At the PBEsol level, CoCu (P-6m2) (-0.8% biaxial strain parallel to (11-20)) shows a computed E_gap of 0.0 eV.
According to GW (G0W0@PBE), InGaAlP3 (P3m1) has a computed E_gap of 1.9 eV.
According to HSE06@PBE, paraelectric lithium metatantalate has a computed E_gap of 5.2 eV. Measurements on LiTaO3 (R3c) find a band gap of 4.7 eV.
According to GW (G0W0@PBEsol), zinc monoselenide (-0.5% biaxial strain parallel to (001)) has a computed E_gap of 2.1 eV. Experiment gives unstrained ZnSe (F-43m) a band gap of 2.58 eV (298 K, direct).
At the PBE+D3(BJ) level, In4Te2SeS (P3m1) (P3m1 site ordering, fraction of unlike pairs = 12%) shows a computed E_gap of 0.2 eV.
At the AM05 level, Al2PBi (R3m) (+1.5% biaxial strain in the (11-20) plane, other dimensions held) shows a computed E_gap of 0.0 eV.
According to r2SCAN, KScSn2O6 (P4/mmm) has a computed E_gap of 2.3 eV.
According to PBEsol, FeVO4 (Immm) has a computed E_gap of 0.0 eV. As measured, FeVO4 (phase I, P-1) has a band gap of 2.1 eV.
At the PBE0@PBE level, HfWO5 (Pmn21) shows a computed E_gap of 3.1 eV.
According to HSE06@PBE, SrCaNCl (R3m) (+3.6% biaxial strain parallel to (0001)) has a computed E_gap of 3.1 eV.
According to PBE0@PBE, cubic trisilicon tetranitride has a computed E_gap of 5.4 eV. Measurements on it find a band gap of 5.05 eV.
According to PBE0@PBE, HfSiC2 (P63mc) has a computed E_gap of 2.5 eV.
At the GW (G0W0@PBE) level, ordered In0.5Al0.5Sb (P3m1) shows a computed E_gap of 0.9 eV.
According to WC, WNb2CN2 (P-6m2) has a computed E_gap of 0.0 eV.
According to PBEsol, Al2TaNbO8 (Cm) (-3% uniaxial strain along [010]) has a computed E_gap of 3.8 eV.
According to r2SCAN, Pt6TaGeSi (P-6) has a computed E_gap of 0.0 eV.
According to GLLB-SC, wurtzite magnesium selenide has a computed E_gap of 5.0 eV. When MgSe (zinc blende, F-43m) is measured, the band gap is 4.05 eV (300 K).
At the HSE06 level, ordered InAs0.5Sb0.5 (P-4m2) (3 GPa) shows a computed E_gap of 0.0 eV. Measurements on InAs0.5Sb0.5 (alloy, zinc blende, F-43m) find a band gap of 0.11 eV (film, 5 K, magneto-infrared transmission).
According to HSE06@PBE, bismuth oxyselenide (I4/mmm) (uniaxially strained by +3% along [001]) has a computed E_gap of 1.3 eV.
At the PBE0@PBE level, Sn2GeSeTe2 (P3m1) (strained +1.5% in shear between [1-100] and [0001]) shows a computed E_gap of 1.0 eV.
According to optB88-vdW, MnMoAs2Cl2 (Cm) (+2.4% biaxial strain parallel to (001)) has a computed E_gap of 0.0 eV.
At the r2SCAN level, barium metagermanate (P63/mmc) shows a computed E_gap of 4.4 eV.
At the HSEsol level, ordered Sb2Se1.5Te1.5 (P-1) (+2% biaxial strain parallel to (001)) (remark: doubtful: the step to a band edge, which was taken from another method's bands, may not hold here) shows a computed E_gap of 0.0 eV. Experiment gives unstrained Sb2Se1.5Te1.5 (alloy) an optical gap of 0.09 eV (optical properties).
At the r2SCAN level, Sn2Ge3C7 (P3m1) shows a computed E_gap of 0.0 eV.
According to revTPSS, ordered InSe0.5S0.5 (Pm) (-3% [100] uniaxial strain, lateral dimensions fixed) has a computed E_gap of 0.9 eV.
According to RPBE, HfSi5N8 (I-4) has a computed E_gap of 3.5 eV.
At the HSE06 level, CaAl2Si2-type BaMg2As2 (P-3m1) shows a computed E_gap of 1.7 eV.
According to PBEsol0, 1T-hafnium(IV) selenide has a computed E_gap of 1.6 eV. Experimentally, HfSe2 (P-3m1) has a band gap of 1.1 eV.
At the PBEsol level, CaGa2 (I41/amd) shows a computed E_gap of 0.0 eV.
At the LDA level, NbSn2 (Fddd) (+1% [010] uniaxial strain, lateral dimensions fixed) shows a computed E_gap of 0.0 eV. As measured, unstrained NbSn2 (Fddd) has a band gap of 0 eV (a metal, no gap).
At the PBE0@PBE level, elpasolite Cs2NaYF6 (Fm-3m) shows a computed E_gap of 9.8 eV.
At the LDA level, Zn3Ge2 (P4/mbm) (16 GPa) shows a computed E_gap of 0.0 eV.